DFT results

LDA predicts that a (11-20)-oriented trigonal CrNaS2 surface in P-3m1, trigonal (7.0 Å film) has a largest spin moment on one atom of 2.854 μB.
RPBE predicts that a substitutional Sn impurity at the Sb site in schafarzikite-type O4Sb2Zn (1 in 8) has a largest spin moment on one atom of 0.414 μB.
PBE+U gives rhombohedral CdFe2O24P6Sb2 in R-3, rhombohedral a largest spin moment on one atom of 4.209 μB.
In the lab, BiCrO3 (C2/c) shows an ordered moment of 2.55 μB (for Cr, by neutron diffraction). r²SCAN+rVV10 predicts that BiCrO3 in R32 has a largest spin moment on one atom of 2.443 μB.